First-principles data

Zn$_5$Ag$_5$Sr$_2$ (#183), (0001) biaxial strain, ε = +0.5% / PET-OMat-S (machine-learned potential) / strain energy: 0.274 meV atom⁻¹ / average in-plane stress (tensile positive): 0.419 GPa
Ta (#229), under an applied pressure of 2 GPa / PET-MAD-S 1.6 (machine-learned potential) / G$_{VRH}$: 36.83 GPa / Hill Young's modulus E$_H$: 101.6 GPa / elastic stiffness constant C$_{11}$: 172.0 GPa / elastic stiffness constant C$_{12}$: 124.8 GPa / elastic stiffness constant C$_{44}$: 49.66 GPa / Poisson's ratio (Voigt–Reuss–Hill average): 0.380 [measured: Ta (Im-3m) at ambient pressure: shear modulus 66.4 GPa, Young's modulus 190 GPa (wire, 0.08 mm diameter); Ta (bcc, Im-3m) at ambient pressure: C11 266 GPa, C12 161 GPa, Poisson's ratio 0.342; Ta (cubic, Im-3m) at ambient pressure: C44 82.55 GPa (single crystal, 298 K)]
Ti$_6$BC$_3$ (#38), lattice parameters set to Mo$_6$BC$_3$ values / r²SCAN+rVV10+SOC / density of states within about 0.2 eV of the Fermi energy: 0.715 states/eV per atom
Cd$_2$As$_3$I (#15), (001) biaxial strain, ε = +4.5% / PBE+D3(BJ) / hole conductivity effective mass (directional harmonic mean): 0.421 m_e
Ni$_3$PtCo$_3$Fe (#115), -0.8% axial strain in the [001] direction / MACE-MPA-0 (machine-learned potential) / atomic volume: 11.8 Å3/atom
Re$_3$B (#63) / DFT (LDA) / atomic volume: 12.0 Å3/atom [measured: volume 12.21 Å³/atom (diffraction)]
SbVAs2Cl2 (P-6m2), fixed SbVAs2Br2 cell / DFT-PBE / total magnetic moment per atom: 0.13 Bohr magnetons per atom
Zn$_4$SSe$_3$ (#9) / PBE+D3 / enthalpy of formation: -0.78 eV/atom
FeCoPd (I4mm) / DFT-PBEsol / density of states within about 0.2 eV of the Fermi energy: 0.822 states/eV per atom / average v$_F$: 3.157 10⁵ m/s / spin polarization ratio near the Fermi energy: -63.04 % / largest on-site spin moment: 2.776 μ_B
LaRe3Si2 (P6/mmm), +1% biaxial strain in the (0001) plane / PET-OMAD-S (machine-learned potential) / atomic volume: 17.1 Å3/atom
CdPb$_2$SeTe$_2$ (#164) / PET-OMat-S (machine-learned potential) / elastic stiffness constant C$_{44}$: 15.34 GPa / Poisson's ratio (Voigt–Reuss–Hill average): 0.357 / polycrystalline longitudinal elastic wave velocity v$_l$: 2.849 km/s / transverse sound velocity v$_t$ of the polycrystalline aggregate: 1.345 km/s / θ$_D$ from elastic constants: 142.9 K
HfSSe (#156), shear strain of +6.75% between the [1-100] and [0001] directions / DFT (LDA) / strain energy: 4.853 meV atom⁻¹ / shear stress τ: 1.093 GPa
TiBaS$_3$ (#156) / optB88-vdW / enthalpy of formation: -1.60 eV/atom
ZnHgS$_2$ (#156) / DFT (LDA) / theoretical band gap: 0.32 eV
Ba2HgB2O6 (R-3m) / MACE-MPA-0 (machine-learned potential) / enthalpy of formation: -2.38 eV/atom
Al$_2$Nb$_3$Ti$_3$C$_4$ (#164) / DFT-PBEsol / enthalpy of formation: -0.77 eV/atom